Simulation summary

SevenNet-l3i5 (machine-learned potential) predicts that Lu2NAs (space group P3m1, #156) (remark: doubtful: it relaxed to a cell whose proportions differ from the given one's by over 8%) has an atomic volume of 22.3 Å³ per atom.

PBE+D3(BJ) predicts that InGaPAs (space group P3m1, #156) (-3% uniaxial strain parallel to [0001]) has an atomic volume of 23.9 Å³ per atom.

r2SCAN+rVV10 gives TaSTe (space group P-6m2) an atomic volume of 23.1 Å³ per atom.

PBE predicts that ordered Si0.375Ge0.625 (space group Pm, #6) has an atomic volume of 22.5 Å³ per atom.

MACE-MPA-0 (machine-learned potential) predicts that Pb4Nb2O9 (lead niobium oxide) (space group P-3m1, #164) has an atomic volume of 16.6 Å³ per atom.

PBE gives ordered HgS0.2Te0.8 (space group R3m, #160) an atomic volume of 35.1 Å³ per atom.

PBEsol predicts that Ge2SiN4 (space group Cc, #9) ((010)-plane biaxial strain: -1.5%) has an atomic volume of 10.6 Å³ per atom.

LDA gives β-cobalt metal an atomic volume of 10.2 Å³ per atom. In the lab, it shows a volume of 11.17 Å³/atom (diffraction).

PET-OMAD-S (machine-learned potential) gives TaN (tantalum(III) nitride) (space group P63/mmc, #194) an atomic volume of 10.6 Å³ per atom. Measurements on TaN (P63/mmc) find a volume of 9.89 Å³/atom (diffraction).

r²SCAN gives YTaO4 (yttrium orthotantalate) (space group Pmma, #51) an atomic volume of 22.1 Å³ per atom. As measured, YTaO4 (P2/c) has a volume of 12.25 Å³/atom (diffraction).

PBE predicts that beta-trigermanium tetranitride has an atomic volume of 12.7 Å³ per atom.

PBEsol gives B-tantalum(V) oxide an atomic volume of 12.0 Å³ per atom. Experimentally, Ta2O5 (Pmmm) has a volume of 12.73 Å³/atom (diffraction).

SevenNet-l3i5 (machine-learned potential) gives Ni4Cd3Si3 (space group Pm) (+0.8% biaxial strain in the (100) plane) an atomic volume of 15.2 Å³ per atom.

LDA predicts that La2Sc2Si3 (lanthanum scandium silicide) (space group P-6m2, #187) has an atomic volume of 27.5 Å³ per atom.

r²SCAN predicts that SrSnS3 (strontium tin sulfide) (space group P63mc, #186) has an atomic volume of 26.0 Å³ per atom.

CHGNet 0.3.0+D3(BJ) (machine-learned potential) gives KYS2 (potassium yttrium sulfide) (space group R-3m, #166) (at p = 3 GPa) an atomic volume of 23.8 Å³ per atom. When KYS2 (R-3m) at ambient pressure is measured, the volume is 25.54 Å³/atom (293 K, diffraction).

LDA predicts that Ba2TiVS6 (barium titanium vanadium sulfide) (space group P-3m1, #164) has an atomic volume of 20.6 Å³ per atom.

LDA predicts that Y2VPO8 (space group I-4m2, #119) has an atomic volume of 12.1 Å³ per atom.

PBE predicts that ZnZr2NiIn intermetallic (space group Cmmm, #65) (at p = 2.5 GPa) has an atomic volume of 18.1 Å³ per atom.

SevenNet-l3i5 (machine-learned potential) predicts that ordered Mg0.5Zn0.5O (space group Pmn21, #31) has an atomic volume of 12.3 Å³ per atom.

PET-OMat-S (machine-learned potential) predicts that Ba2MgIrO6 (barium magnesium iridium oxide) (space group Fm-3m, #225) (at p = 5 GPa) (remark: not the ground state) has an atomic volume of 13.1 Å³ per atom.

rigid-ion Morse (force field) gives cuprite dicopper oxide ((111)-plane biaxial strain: +1.2%) an atomic volume of 13.1 Å³ per atom. Experimentally, unstrained Cu2O (Pn-3m) has a volume of 12.97 Å³/atom (diffraction).

r²SCAN gives ordered Ge0.5Sn0.5O2 (space group P312, #149) an atomic volume of 20.6 Å³ per atom.

PBEsol predicts that L12 CuNi3 has an atomic volume of 10.6 Å³ per atom.

GFN1-xTB (tight binding) predicts that Ga3InO6 (space group Cm) (at 4 GPa) has an atomic volume of 11.9 Å³ per atom.

r2SCAN+rVV10 predicts that PbSbS2Br (space group C2/m) (-1% uniaxial strain along [100]) has an atomic volume of 28.1 Å³ per atom.

PBE+D3(BJ) predicts that HfPtS4 (space group P2/m) has an atomic volume of 19.8 Å³ per atom.

PBEsol gives WGa3 intermetallic (space group I4/mmm, #139) an atomic volume of 15.1 Å³ per atom.

PBEsol gives IrRhCo2 intermetallic (space group P3m1, #156) an atomic volume of 12.3 Å³ per atom.

PET-OMat-S (machine-learned potential) gives Hf2ZrRuN4 (hafnium zirconium ruthenium nitride) (space group Pmmm, #47) an atomic volume of 11.4 Å³ per atom.

LDA predicts that CuS (cupric sulfide) (space group P42/mmc, #131) (-1% uniaxial strain parallel to [110]) has an atomic volume of 17.0 Å³ per atom. Experimentally, unstrained CuS (P63/mmc) has a volume of 16.97 Å³/atom (diffraction).

PET-OMat-S+D3(BJ) (machine-learned potential) predicts that Pb2Zn3P2O2 (space group I4/mmm, #139) has an atomic volume of 16.5 Å³ per atom.